Computed values

rock-salt mercuric selenide (space group Fm3̄m), under 6 GPa
functional: mBEEF
mean atomic volume: 21.8 Å³/atom
experiment: HgSe (F-43m) at ambient pressure: volume = 28.15 Å³/atom (diffraction)